Calculated properties

When C3H20N4O10 (Fmm2) (at 2 GPa) is calculated with rVV10, the cell volume per atom is 7.6 Å³ per atom. As measured, C3H20N4O10 (Fmm2) at ambient pressure has a volume of 8.10 Å³/atom (diffraction).
We ran DFT-HSE06 on SnTe2 (Pa-3) and found that its cell volume per atom is 36.6 Å³ per atom.
We ran PET-OMAD-S (machine-learned potential) on Sc3RhNi2Ge3 (Amm2) and found that its cell volume per atom is 15.3 Å³ per atom.
We ran DFT-r2SCAN on Mg2AsP7 (P1) and found that its cell volume per atom is 20.1 Å³ per atom.
When Ti3Si5Ge (C2) ([100] axis strained uniaxially by -0.75%) is calculated with CHGNet 0.3.0 (machine-learned potential), the cell volume per atom is 14.5 Å³ per atom.
When Ta2Se5 (C2/c) is calculated with DFT-r2SCAN, the cell volume per atom is 24.9 Å³ per atom.
We ran GAM on LiGeBiS3 (P3m1) and found that its cell volume per atom is 23.5 Å³ per atom.
We ran MACE-MPA-0+D3(BJ) (machine-learned potential) on Sn6H12N3OP (R3m) and found that its cell volume per atom is 16.5 Å³ per atom.
When Ga5AlP2Sb4 (C2) (-2.4% (001) biaxial strain) is calculated with DFT-PBEsol, the cell volume per atom is 24.8 Å³ per atom.
When 21R-SiC (R3m) is calculated with PET-MAD-S 1.6+D3(BJ) (machine-learned potential), the cell volume per atom is 10.2 Å³ per atom. In the lab, SiC (P3m1) shows a volume of 10.34 Å³/atom (diffraction).
When WN (Pnma) is calculated with DFT-PBEsol, the cell volume per atom is 10.0 Å³ per atom. As measured, WN (P-6m2) has a volume of 10.23 Å³/atom (diffraction).
When C10H10O4Te2 (P-1) (at a pressure of 0.5 GPa) is calculated with r2SCAN+D3(BJ), the cell volume per atom is 10.8 Å³ per atom.
We ran r2SCAN+SOC on Ta3WTi2C6 (P-3m1) and found that its cell volume per atom is 10.7 Å³ per atom.
When RbV2S2O (P4/mmm) is calculated with MACE-MPA-0 (machine-learned potential), the cell volume per atom is 20.1 Å³ per atom.
We ran r2SCAN+D3(BJ) on Zr2TiS3Se3 (R3) ([11-20] axis strained uniaxially by -1%) and found that its cell volume per atom is 22.8 Å³ per atom.
When B2 RhAl (Pm-3m) (-1% (110) biaxial strain) is calculated with TPSS, the cell volume per atom is 13.2 Å³ per atom.